Q: What does PBEsol give for L12 VIr3 (6 GPa)?
A: The volume is 13.5 Å³ per atom.
In the lab, VIr3 (Pm-3m) at ambient pressure shows a volume of 13.85 Å³/atom (diffraction).

Task: estimate the r²SCAN+SOC result for Ag2AuSbTe4 (space group I-42m).
Answer: volume 32.8 Å³ per atom

Task: estimate the HSE06+D3(BJ) result for CaCd3F4Cl4 (space group Pm).
Answer: bulk modulus 31 GPa

Task: estimate the r²SCAN result for TaMoPt2 (space group Cmmm) (remark: doubtful).
Answer: electron-phonon coupling constant λ 0.579 and electrons' mean free path at 300 K 5.701 nm

Q: What does HISS give for In2Ga4AlP7 (space group Imm2) (+2% uniaxial deformation along [100])?
A: The theoretical smallest direct gap is 2.129 eV.

Q: What does r²SCAN+rVV10+SOC give for Ba2MgInZn2Ga4 (space group C222) (under biaxial strain of -0.5% in the (001) plane) (remark: doubtful)?
A: The density of states within about 0.2 eV of the Fermi level is 0.396 states/eV per atom.

Task: estimate the r²SCAN+D3(BJ)-ATM result for RuCuGaAl (space group F-43m).
Answer: formation energy -0.31 eV per atom

Task: estimate the HSE06 result for Mg5SeTe4 (space group I-4m2) (on the lattice of Mg5STe4).
Answer: theoretical smallest direct gap 3.196 eV

Q: What does SevenNet-l3i5 (machine-learned potential) give for CsKPdI3Cl (space group Pm)?
A: The volume is 45.1 Å³ per atom.

Task: estimate the LDA (VWN) result for SrRu2GeAs (space group I4mm) (under biaxial strain of +3% in the (001) plane).
Answer: density of states within about 0.2 eV of the Fermi level 0.478 states/eV per atom

Q: What does PBEsol give for ordered Ba0.8Ca0.2Te (space group I4/mmm)?
A: The static dielectric constant is 16.3.

Task: estimate the HSE06 result for LiFeI4 (space group I-4) (remark: not the ground state).
Answer: largest spin moment on one atom 3.951 μB

Q: What does MACE-MPA-0 (machine-learned potential) give for Ti2Mn2Ru (space group R-3m) (remark: doubtful: it relaxed to a cell whose proportions differ from the given one's by over 8%)?
A: The lowest optical phonon at the zone centre (negative if imaginary) is 113.8 cm⁻¹.

Q: What does LDA give for MgInCu4 (space group F-43m)?
A: The formation energy is -0.13 eV per atom.

Task: estimate the r²SCAN result for Ag2Al2S3O (space group Pc).
Answer: formation energy -1.21 eV per atom

Q: What does HSE06 give for Na4CaSb2 (space group R-3m)?
A: The theoretical smallest direct gap is 1.344 eV and the hole mass (harmonic mean over directions) is 0.474 m_e.

Q: What does PBEsol give for Fr2K2OCl2 (space group I4/mmm)?
A: The volume is 33.3 Å³ per atom.

Q: What does HSE06 give for Tl2In2Br5Cl (space group P1)?
A: The theoretical band gap is 1.90 eV.

Task: estimate the CHGNet 0.3.0 (machine-learned potential) result for ordered LaAl0.25Ga0.75 (space group Cm) (under biaxial strain of -1% in the (001) plane) (remark: doubtful: it relaxed to a cell whose proportions differ from the given one's by over 8%).
Answer: energy relative to the unstrained cell 0.705 meV/atom and mean in-plane stress, positive in tension -0.417 GPa

Task: estimate the PET-OMat-S (machine-learned potential) result for ZnSnBi2 (space group I-42d) (-0.75% uniaxial deformation along [001]) (remark: without LO-TO splitting).
Answer: highest zone-center phonon 158 cm⁻¹

Q: What does PBEsol give for Ba2SrRuO6 (space group I4/m) (under biaxial strain of -0.5% in the (001) plane) (remark: not the ground state)?
A: The density of states within about 0.2 eV of the Fermi level is 0.531 states/eV per atom, the spin polarisation near the Fermi level is 89.61 %, the largest spin moment on one atom is 1.049 μB, the energy relative to the unstrained cell is 0.394 meV/atom and the mean in-plane stress, positive in tension is -0.969 GPa.

Task: estimate the PBEsol result for BaCa2Bi2 (space group P-3m1) (remark: without LO-TO splitting).
Answer: highest zone-center phonon 170 cm⁻¹

Task: estimate the HSE06+D3(BJ) result for CdI2-type SiS2 (+1% [11-20] uniaxial strain, lateral dimensions fixed).
Answer: theoretical band gap 2.16 eV

Task: estimate the r²SCAN result for RbK2NaBr4 (space group P2/m) (under biaxial strain of -1.5% in the (001) plane).
Answer: theoretical band gap 4.83 eV